Computed values

Crystal, Space group, System, Functional, Remark, Result, experiment
NbB2, "Pmmn, orthorhombic", -, r2SCAN+SOC, -, DOS near E_F (about ±0.2 eV) 0.551 states/eV per atom, -
Ca3CdO4, "Pmmm, orthorhombic", (001) in-plane biaxial strain of -1%, DFT-PBEsol, without LO-TO splitting, highest Γ-point phonon frequency 457 cm-1, -
Fe2Ni2Tl, "R-3m, rhombohedral", -, SevenNet-0 (machine-learned potential), -, min. optical phonon freq. at Γ (imag. as negative) 106.6 cm-1, -
SrCuO6I, "P312, trigonal", -, HISS, -, electron effective mass m* 2.58 m0, -
Li2Be2PAs, "P-6m2, hexagonal", -, N12, -, stiffness matrix element C13 18.59 GPa; stiffness matrix element C33 40.17 GPa; stiffness matrix element C44 29.38 GPa; Poisson's ratio (Hill) 0.175; isotropic aggregate V_P 6.478 km/s; transverse acoustic velocity v_T in polycrystalline form 4.066 km/s, -
RbK2NaBr4, "P2/m, monoclinic", "+3% biaxial strain in (001), no Poisson relaxation", DFT-r2SCAN, without LO-TO splitting, highest Γ-point phonon frequency 136 cm-1, -
cinnabar-type HgSe, -, -, DFT-PBEsol, -, ω_max(Γ) of the simulation cell 211.2 cm-1, -
InGaAlP3, "C2221, orthorhombic", -, DFT-r2SCAN, -, m_h* (harmonic average over directions) 0.274 m0, -
KTaO3, "Pm-3m, cubic", shear strain of +1.2% between the [110] and [001] directions, PBEsol+SOC, -, computed E_gap 1.9 eV, KTaO3 (Pm-3m): band gap = 3.5 eV (n-type)
FeRh, "Pmma, orthorhombic", -, DFT-PBEsol, not the ground state, min. optical phonon freq. at Γ (imag. as negative) 111.8 cm-1, -
SrS3, "Aea2, orthorhombic", lattice parameters set to BaS3 values, PBEsol+D3(BJ), -, min. optical phonon freq. at Γ (imag. as negative) 49.34 cm-1, -
TiAl2, Cmcm, -, HSEsol, -, computed E_gap 0.0 eV, -
TiNiGa, "P-62m, hexagonal", (10-10) in-plane biaxial strain of +1%, MACE-MPA-0 (machine-learned potential), -, V/N 14 Å³ per atom, unstrained TiNiGa (P-62m): volume = 14.08 Å³/atom (diffraction)
RbNiSe2, I-4m2, -, DFT-HSE06, -, V/N 26 Å³ per atom, -
Ca4Pd4ZnAg, "C2/m, monoclinic", -, DFT-HSE06, -, computed E_gap 0.0 eV, -
Mg2Ge2PBi3, "C2, monoclinic", shear strain of +6.75% between the [001] and [010] directions, r2SCAN+rVV10, -, strain energy E_s 7.841 meV atom⁻¹; shear component of the stress tensor 1.267 GPa, -